Calculated properties

When CsLi2P (space group No. 59) is calculated with r²SCAN+rVV10, the volume is 25 Å³/atom.
We ran r²SCAN+rVV10 on CdBeS2 (space group No. 33) and found that its volume is 19 Å³/atom.
When BeZnGe2As4 (space group No. 121) is calculated with HSE06, the volume is 21 Å³/atom.
When La3Ta2N6 (space group No. 139) is calculated with optB86b-vdW, the volume is 15 Å³/atom. When it is measured, the volume is 15.38 Å³/atom (293 K, diffraction).
We ran PBEsol on Sr7In3O2 (space group No. 65) and found that its volume is 28 Å³/atom.
When Ta6O (space group C2/m) is calculated with r²SCAN, the volume is 16 Å³/atom.
We ran PBEsol on Pd3Zn5 (space group No. 123) and found that its volume is 14 Å³/atom.
We ran r²SCAN+rVV10 on BaBi2O4 (space group No. 12) and found that its volume is 19 Å³/atom.